{"formula": "Mg3S3SeZn", "sg": "R3m", "case": "+0.5% (11-20) biaxial strain", "xc": "sX-LDA", "theoretical band gap [eV]": 2.79}
{"formula": "MgO", "sg": "P42/mnm", "case": "-1% uniaxial strain along [110]", "xc": "DD-r²SCANH", "theoretical band gap [eV]": 7.00, "measured": "unstrained MgO (rock salt, Fm-3m): band gap 7.83 eV"}
{"formula": "patronite S4V", "sg": "C2/c", "xc": "evGW@r²SCAN", "theoretical band gap [eV]": 1.88, "measured": "band gap 1.0 eV (approximate)"}
{"formula": "rhombohedral KNbO3", "sg": "R3m", "case": "-2% (11-20) biaxial strain", "xc": "HSE12s", "theoretical band gap [eV]": 3.51}